We ran PBEsol on Zn2SnTe2Se2 (P2, no. 3) (at a pressure of 2 GPa) and found that its theoretical band gap E_g is 0.00 eV.
When trigonal barium disilicide is calculated with LDA, the DOS within ~0.2 eV of E_F is 0.353 states/eV per atom and the average v_F is 6.020 10⁵ m/s.
We ran PBEsol on Sc4HfTiIn6 (I4/mmm) (+2.25% biaxial strain in the (001) plane, other dimensions held) and found that its spin polarisation in the vicinity of the Fermi level is 13.95 %, its largest local spin magnetic moment μ_spin is 0.351 μB, its strain energy per atom is 11.60 meV per atom and its direction-averaged in-plane stress σ_ip (positive for tension) is 3.756 GPa.
We ran MACE-MPA-0 (machine-learned potential) on YAu (P63/mmc) and found that its wavenumber of the lowest-lying optical phonon at the Brillouin zone centre (negative if imaginary) is 61.46 cm-1.
When YLuCu2Te4 (yttrium lutetium copper telluride) (P2/m, no. 10) is calculated with optB88-vdW, the cell volume per atom is 28.5 Å³/atom.
When Li3SbS3Te (R3m) is calculated with r2SCAN, the static dielectric constant κ is 5.0.
We ran HSE06 on NbSiP (P4/nmm, no. 129) (sheared by +3% between the [001] and [110] axes) and found that its DOS within ~0.2 eV of E_F is 0.154 states/eV per atom, its strain energy per atom is 1.626 meV per atom and its shear stress τ is 1.725 GPa.
We ran HSE06 on the Pt-In compound Pt3In (R-3m, no. 166) and found that its cell volume per atom is 16.1 Å³/atom. When Pt3In (Pm-3m) is measured, the volume is 15.86 Å³/atom (diffraction).
When BiGaSb2S6 (R3m, no. 160) is calculated with optB88-vdW, the electron effective mass m* is 0.32 m₀.
We ran HSE06+D3(BJ) on Ti2CCl2 (P-3m1) (remark: without LO-TO splitting) and found that its ω_max(Γ) is 648 cm-1.
We ran LDA on Ga2LuAlS6 (gallium lutetium aluminum sulfide) (R3, no. 146) and found that its theoretical direct band gap is 1.378 eV.
We ran PET-OMAD-S (machine-learned potential) on Cd4Te3S (P-43m, no. 215) and found that its direction-averaged lattice contribution to the thermal conductivity at room temperature is 3.266 W/m·K and its mean κ_lat of the monoisotopic crystal at room temperature is 3.299 W/m·K.
When ZnBAlS4 (I-4, no. 82) is calculated with PET-OMAD-S (machine-learned potential) (remark: without LO-TO splitting), the ω_max(Γ) is 658 cm-1.
When KNaIn2I3Br (Pm) is calculated with PBEsol, the polycrystalline longitudinal sound velocity is 2.372 km s⁻¹, the v_t (polycrystal) is 1.216 km s⁻¹ and the Θ_D (elastic) is 120.9 K.
We ran optB88-vdW on BaCuAs2 (barium copper arsenide) (R-3m, no. 166) and found that its theoretical band gap E_g is 0.00 eV.
We ran PBEsol on Ir6SiGe (I-42m, no. 121) and found that its DOS within ~0.2 eV of E_F is 0.560 states/eV per atom.